Computed values

At the HSE06@PBE level, PbSnO2 in #99 (+0.5% axial strain in the [110] direction) shows a theoretical E_gap of 1.26 eV.

According to MACE-MPA-0 (machine-learned potential), ScTaCO in P-6m2 has an elastic stiffness c44 of 104.8 GPa.

According to rSCAN, ordered Cd0.5Mg0.5S in #156 has a theoretical min. direct gap of 2.360 eV.

Measurements on AuMn (phase not stated) find an ordered moment of 4.6 μB (for Mn, neutron diffraction). At the DFT-PBE level, B2 AuMn in Pm-3m (remark: not the ground state) shows an elastic stiffness c12 of 107.4 GPa, an elastic stiffness c44 of 66.92 GPa, a maximum site-projected spin moment of 3.964 μB, a Poisson's ratio (Voigt–Reuss–Hill average) of 0.359, a polycrystalline longitudinal sound velocity of 3.621 km s⁻¹ and a polycrystalline transverse sound velocity of 1.697 km s⁻¹.

According to PET-OMAD-S+D3(BJ) (machine-learned potential), CdZnSe2 in P3m1 (on the lattice of CdZnS2) (remark: without LO-TO splitting) has a highest phonon wavenumber at q = 0 (without LO–TO splitting) of 277 cm-1.

According to DFT-PBE, MnZnSb2O7 in C2 (-0.8% uniaxial strain along [010]) has a maximum site-projected spin moment of 4.418 μB, a strain energy of 0.153 meV atom⁻¹ and a uniaxial tensile stress (negative in compression) of -0.267 GPa.

According to DFT-PBEsol, TaZr2GeO8 in #115 has a ρ of 7.196 g/cc, an average nearest-neighbor distance of 2.007 Å, a lattice constant a of 3.531 Å, a c-axis lattice parameter of 10.44 Å and a ⟨dNN⟩ (Ta site, 4-fold coordination) of 1.990 Å.

At the DFT-PBEsol level, NaBiS2 in #166 (pressurized to 1.5 GPa) shows a static relative permittivity of 35.0.

At the DFT-PBEsol level, Zr2CN in #123 (+3% axial strain in the [001] direction) shows a mean ε_trans of -0.471 %.

According to DFT (LDA), ordered Ga0.5Al1.5O3 in #146 has a mh* (harmonic average over directions) of 1.778 m0.

According to DFT-PBE, MnPdCoNi5 in #25 has an electronic density of states near the Fermi level (within about 0.2 eV) of 1.265 states/eV per atom, a DOS spin polarization near EF of -43.67 % and a maximum site-projected spin moment of 3.043 μB.

At the SevenNet-l3i5 (machine-learned potential) level, YSc2In2N5 in #65 shows a bulk modulus of 166 GPa.

At the HSE06@PBE level, ordered Ta1.5Nb0.5O5 in #6 (+1.5% axial strain in the [001] direction) shows a theoretical min. direct gap of 4.397 eV.

At the DFT-PBEsol level, HfP2S6 in #43 shows a theoretical E_gap of 2.26 eV.

According to DFT (LDA), HfZr2TiO8 in #21 (+3% [010]/[100] shear strain) has a theoretical E_gap of 2.98 eV.

According to rVV10, a two-dimensional structure of WMoSeTe3 has a theoretical min. direct gap of 1.143 eV.

At the HSE06@PBE level, ZrSnS4 in #156 shows a theoretical min. direct gap of 2.507 eV.

At the PBE+U level, Gd2Tl15Ge2 in #166 shows an average volume per atom of 32.8 Å³/atom.

According to LAK, CsSnClI2 in #123 (pressurized to 4 GPa) has an average volume per atom of 38.6 Å³/atom.

At the PET-OMAD-S (machine-learned potential) level, Zr4NbN5 in #166 shows an elastic stiffness c44 of 183.8 GPa, a Poisson's ratio (Voigt–Reuss–Hill average) of 0.275, a polycrystalline longitudinal sound velocity of 7.518 km s⁻¹, a polycrystalline transverse sound velocity of 4.186 km s⁻¹ and a Debye temperature from elastic constants of 614.6 K.

At the DFT-PBE level, IrPt3Si4 in #6 shows a formation energy from the elements of -0.71 eV atom⁻¹.

When TiSe2 (1T, normal (undistorted) phase, P-3m1) at ambient pressure is measured, the band gap is 0.08 eV (single crystal, ARPES). At the HSEsol level, TiSe2 in #225 (pressurized to 2 GPa) shows a theoretical E_gap of 0.00 eV.

At the SevenNet-0 (machine-learned potential) level, Ba3Al2SnO8 in #8 shows an average volume per atom of 14.4 Å³/atom.

At the mBJ level, ScAl3O6 in #8 (biaxial ε∥ = +2.4%, (100) plane) (remark: doubtful) shows a conduction-band effective mass of 2.12 m0.